Within DFT (LDA), LaMnSi2 (Cmcm, orthorhombic) is found to have a density of states within about 0.2 eV of the Fermi level of 0.507 states/eV per atom, a spin polarisation near the Fermi level of -18.98 % and a largest spin moment on one atom of 2.028 μB. Experimentally, it has an ordered moment of 2.07 μB (for Mn, give or take 0.19, at 2 K, by neutron diffraction, on a powder).
Al2Ni (Immm, orthorhombic) was studied in DFT-HSE06, where its volume equals 14 Å³/atom.
CdHg6Se7 (R3m) was studied in Stillinger-Weber (force field), where its shear modulus (Hill average) equals 20.32 GPa, its Young's modulus (Hill average) equals 53.92 GPa, its elastic constant C11 equals 81.62 GPa, its elastic constant C12 equals 38.38 GPa, its elastic constant C13 equals 35.64 GPa and its elastic constant C33 equals 84.42 GPa.
ordered AlAs0.5Sb0.5 (P-4m2, tetragonal) ((001)-plane biaxial strain: +1.2%) was studied in SCAN+rVV10, where its calculated smallest direct gap equals 0.938 eV.
Within DFT-r2SCAN, AlInLaY (F-43m, cubic) is found to have a volume of 27 Å³/atom.
Within DFT (LDA), Ag3NaSe4Ti (P-43m, cubic) is found to have a volume of 25 Å³/atom.
Within DFT-HSE06, AlO6Pb2Ta (Fm-3m, cubic) (in the Ba2AlTaO6 lattice) is found to have a calculated smallest direct gap of 3.787 eV.
Within r2SCAN+D3(BJ), BBa3O3P (P6_3/mmc, hexagonal) is found to have a mean electronic relative permittivity of 4.707 and a long-wavelength refractive index (mean over directions) of 2.169.
Within DFT-PBEsol, BrHSTl2 (P4mm, tetragonal) is found to have a volume of 25 Å³/atom.
Cd2HgMgTe4 (Cm, monoclinic) was studied in DFT-PBEsol, where its formation energy equals -0.4 eV/atom.
Ir2Mg3RhSn3 (P-62m, hexagonal) was studied in vdW-DF-cx, where its volume equals 18 Å³/atom.
CsErS2 (R-3m, rhombohedral) ((0001)-plane biaxial strain: +2.4%) was studied in DFT-PBEsol, where its volume equals 29 Å³/atom.
ZnZr5 (P4/mmm, tetragonal) was studied in DFT-PBEsol, where its density of states within about 0.2 eV of the Fermi level equals 1.211 states/eV per atom, its Drude plasma energy (mean over directions) equals 4.108 eV, its Drude plasma energy (in the basal plane) equals 4.597 eV, its resistivity times mean free path, ρλ (mean over directions) equals 11.27 10⁻¹⁶ Ω m², its resistivity times mean free path, ρλ (in the basal plane) equals 8.820 10⁻¹⁶ Ω m² and its resistivity times mean free path, ρλ (along c) equals 25.28 10⁻¹⁶ Ω m².
PbSSe3Sn3 (Amm2, orthorhombic) was studied in SOGGA11, where its shear modulus (Hill average) equals 30.82 GPa, its Young's modulus (Hill average) equals 79.70 GPa, its highest zone-centre vibration of the computed cell equals 192.5 cm⁻¹, its Poisson's ratio (Hill average) equals 0.293, its longitudinal speed of sound in a polycrystal equals 3.955 km/s and its transverse speed of sound in a polycrystal equals 2.140 km/s.
N2SZr2 (P-3m1, trigonal) was studied in mTASK, where its calculated band gap equals 1.4 eV. When N2SZr2 (P63/mmc) is measured, the optical gap is 2.9 eV (film, nanostructure, 99 nm, ellipsometry).
Within GW (G₀W₀@HSE06), Sc3In2GaN6 (P3m1) (+3.38% shear strain between [1-100] and [0001]) is found to have a calculated band gap of 2.5 eV.
BaGa2Te4 (Cccm, orthorhombic) was studied in DFT-PBEsol, where its lowest optical phonon at the zone centre (negative if imaginary) equals 25.75 cm⁻¹.
Within DFT-PBEsol, Ag7CuGe (Imm2, orthorhombic) is found to have a volume of 16 Å³/atom.
GaScY (P4/nmm, tetragonal) (in the YScSn lattice) was studied in HSEsol, where its calculated band gap equals 0.0 eV.
Within DFT-PBEsol, GaAlB2Sb4 (Pmm2) (+1% biaxial strain in the (001) plane) is found to have a volume of 23 Å³/atom.
Within N12-SX, AgPt4Y (F-43m, cubic) is found to have a calculated band gap of 0.0 eV.
Within PET-OMat-S (machine-learned potential), Cu7Ru (Fm-3m, cubic) is found to have a longitudinal speed of sound in a polycrystal of 4.858 km/s, a transverse speed of sound in a polycrystal of 2.282 km/s and an elastic Debye temperature of 332.1 K.
PtAl3 (P21/m) was studied in PET-MAD-S 1.6 (machine-learned potential), where its volume equals 16 Å³/atom.
Within SevenNet-0 (machine-learned potential), AuBrCa2O2 (R-3m, rhombohedral) ((0001)-plane biaxial strain: -1.5%) is found to have a volume of 20 Å³/atom.